First-principles data

Within r²SCAN+U, orthorhombic Fe₂CsF₇ (Amm2) is found to have a volume of 15.5 Å^3/atom.
Measurements on Cr5B3 (I4/mcm) find a volume of 9.91 Å³/atom (diffraction). tetragonal Cr₅B₃ (I4/mcm) was studied in r2SCAN, where its volume equals 9.0 Å^3/atom.
monoclinic CoCs₄O₂I (C2/c) was studied in r2SCAN, where its volume equals 33.3 Å^3/atom.
monoclinic TiCuLa₂O₆ (P2₁/c) was studied in r2SCAN, where its volume equals 12.3 Å^3/atom.
orthorhombic Mn₂NiYO₆ (Immm) was studied in r2SCAN, where its volume equals 10.1 Å^3/atom.
Ho2ReIrB4 (Pmn21) was studied in PBE, where its volume equals 12.5 Å^3/atom.
cubic Sr₄P₃ (I-43d) was studied in r2SCAN, where its volume equals 28.4 Å^3/atom.
NaBeP (P-6m2) was studied in r²SCAN+rVV10, where its volume equals 17.2 Å^3/atom.
Within r2SCAN, YPdAs (Pnma) is found to have a volume of 19.2 Å^3/atom.
Within r2SCAN, orthorhombic Ni₅CoFeMn (Pmmm) is found to have a volume of 11.0 Å^3/atom.
rhombohedral CoNaCs₂F₆ (R-3m) was studied in r²SCAN+U, where its volume equals 17.0 Å^3/atom.
Ti2Cu (I4/mmm) was studied in r2SCAN, where its volume equals 15.2 Å^3/atom.
When GeS2 (I-42d) is measured, the volume is 22.88 Å³/atom (diffraction). tetragonal GeS₂ (P4₂/nmc) was studied in r²SCAN+D4, where its volume equals 22.4 Å^3/atom.
cubic FeTl₃F₆ (Fm-3m) was studied in r²SCAN+U, where its volume equals 18.6 Å^3/atom.
Within r2SCAN, monoclinic Ni₂La₉Te₈ (C2/m) (spin-paired calculation) is found to have a volume of 31.9 Å^3/atom.
δ-Sb₂Te was studied in r²SCAN+rVV10, where its volume equals 31.8 Å^3/atom.
Within r2SCAN, hexagonal NiFeZr₂Si₂ (P-62m) (spin-paired calculation) is found to have a volume of 14.8 Å^3/atom.
orthorhombic BeLi₃RbO₃ (Cmcm) was studied in PBE, where its volume equals 10.8 Å^3/atom.
rhombohedral BiPbSbTe₄ (R-3m) was studied in r2SCAN, where its volume equals 35.2 Å^3/atom.
rhombohedral Hf₃CaSe₆Cl₂ (R-3m) was studied in r²SCAN+rVV10, where its volume equals 25.8 Å^3/atom.
Within r2SCAN, LiAu2 (Pnma) is found to have a volume of 16.4 Å^3/atom.
Within r²SCAN+rVV10, orthorhombic CrMnSe₂Br (Pnma) is found to have a volume of 21.9 Å^3/atom.
perovskite RuYO₃ was studied in r2SCAN, where its volume equals 11.4 Å^3/atom.
triclinic Ni₃Ba₂F₁₅ (P1) was studied in r²SCAN+U, where its volume equals 13.1 Å^3/atom.
orthorhombic EuLiSb (Pnma) was studied in r2SCAN, where its volume equals 26.1 Å^3/atom.
Experimentally, LiMn2O4 (Fd-3m) has a volume of 9.98 Å³/atom (diffraction). LiMn2O4 (Pmc21) was studied in r²SCAN+U, where its volume equals 9.7 Å^3/atom.
monoclinic ZnRb₂SiTe₄ (C2) was studied in r2SCAN, where its volume equals 38.4 Å^3/atom.
In the lab, Ir3Ta (Pm-3m) shows a volume of 14.70 Å³/atom (diffraction). Within PBE, cubic Ir₃Ta (Pm-3n) is found to have a volume of 15.8 Å^3/atom.
As measured, Cu2O(SO4) (C2/m) has a volume of 11.94 Å³/atom (diffraction). Within r²SCAN+rVV10, Cu2O(SO4) (C2/m) is found to have a volume of 11.7 Å^3/atom.
EuScNbB6 (P6mm) was studied in r2SCAN, where its volume equals 10.6 Å^3/atom.
monoclinic MnLi₂F₄ (P2₁/c) was studied in r²SCAN+U, where its volume equals 10.8 Å^3/atom.
Experiment gives CrCl2 (Pnnm) a volume of 22.88 Å³/atom (diffraction). CrCl2 (I4/mmm) was studied in PBE, where its volume equals 28.0 Å^3/atom.